compound  symmetry  case  functional  remark  result  expt.
BaSrCo4O8  P-31m  on the lattice of BaSrFe4O8  DFT (PBEsol)  -  electronic density of states near the Fermi level (within about 0.4 eV) 0.812 states/eV per atom; spin polarisation of the electronic states near the Fermi level -5.76 %; highest spin magnetic moment among all atomic sites 1.451 μ_B  -
full-Heusler ZrRh$_2$Sn  -  -  r2SCAN meta-GGA  -  atomic volume 17.1 Å³/atom  -
C$_6$H$_{12}$N$_2$O$_4$Sn  C2/c  -  r2SCAN+rVV10  -  bulk modulus K 10 GPa  -
CaYCo$_2$Al  Imm2  -  DFT (PBEsol)  -  atomic volume 18.1 Å³/atom  -
Ta2Nb2C5  Cm  +1.2% biaxial strain in the (001) plane  r2SCAN meta-GGA  -  atomic volume 12.3 Å³/atom  -
C2H7N3S2  P-1  -  rVV10  without LO-TO splitting  highest optical phonon frequency at Γ 3161 cm^-1  -
CoPd2  Cmcm  -  HSE03  -  net magnetization 0.95 μ_B/atom  -
IF5  Cmc21  -  CAM-B3LYP  -  computed band gap 9.68 eV  -
HgTe  P6$_3$/mmc  -  DFT-LDA  -  atomic volume 32.3 Å³/atom  HgTe (F-43m): volume = 33.70 Å³/atom (diffraction)
alpha-B  -  -  LMBJ  doubtful  electron effective mass m* 1.25 m_0  B (β-rhombohedral, R-3m): electron mass = 4.5 m_e
Ag$_7$Sn  Fmmm  -  r2SCAN+SOC  -  formation energy from the elements 0.01 eV/atom  -
W$_2$Pd$_2$AgAu  Imma  at a pressure of 12 GPa  PET-OMat-S (machine-learned potential)  -  atomic volume 15.3 Å³/atom  -
InAsS$_2$  C2/m  -  DFT (PBEsol)  -  hole effective mass (harmonic mean over directions) 0.551 m_0  -
Rb$_3$TcO$_4$  I-42m  ε_[100] = -2%, uniaxial  HLE17  doubtful  hole effective mass (harmonic mean over directions) 9.138 m_0  -
Fe$_2$CoPdNi$_4$  P4/mmm  -  SevenNet-0 (machine-learned potential)  -  bulk modulus K 170 GPa  -
Ag5Pd3  P2/m  -  r2SCAN meta-GGA  -  electronic density of states near the Fermi level (within about 0.2 eV) 0.335 states/eV per atom; G$_{VRH}$ 39.92 GPa; Hill Young's modulus E$_H$ 108.6 GPa; Poisson's ratio (Voigt–Reuss–Hill average) 0.360; v$_L$ (polycrystal) 4.085 km s⁻¹; shear sound speed (polycrystalline) 1.910 km s⁻¹  -
NiAl  P2$_1$3  -  r2SCAN-L  doubtful: it includes the strain energy of another functional's geometry  formation energy from the elements -0.63 eV/atom  NiAl (Pm-3m): formation enthalpy = -28.1 kcal/mol (298 K)
Ga$_2$AlN$_2$P  P3m1  -  PET-OMat-S (machine-learned potential)  -  G$_{VRH}$ 69.20 GPa; Hill Young's modulus E$_H$ 174.7 GPa; elastic stiffness constant C$_{11}$ 212.9 GPa; elastic stiffness constant C$_{12}$ 71.61 GPa; elastic stiffness constant C$_{13}$ 64.80 GPa; elastic stiffness constant C$_{33}$ 281.7 GPa  -
BaCuSeF  P4/nmm  -  HSE06 hybrid DFT  doubtful: the cell may not be fully relaxed  atomic volume 20.4 Å³/atom  -
Al$_5$P$_2$Sb$_3$  Imm2  -  TASK  -  hole effective mass (harmonic mean over directions) 0.294 m_0  -
CoAg$_5$  Cmmm  -  DFT (PBEsol)  not the ground state  net magnetization 0.25 μ_B/atom  -
C$_6$H$_3$I$_3$  P2$_1$2$_1$2$_1$  at a pressure of 1.5 GPa  mTASK  -  electron effective mass m* 1.70 m_0  -
Sr$_2$CoN$_2$O$_8$  C2/m  -  r2SCAN meta-GGA  -  highest spin magnetic moment among all atomic sites 2.633 μ_B  -
WCu$_4$  I4/m  -  PET-OMat-S (machine-learned potential)  -  G$_{VRH}$ 33.26 GPa; Hill Young's modulus E$_H$ 93.65 GPa; elastic stiffness constant C$_{11}$ 211.1 GPa; elastic stiffness constant C$_{12}$ 150.0 GPa; elastic stiffness constant C$_{13}$ 144.4 GPa; elastic stiffness constant C$_{33}$ 227.2 GPa  -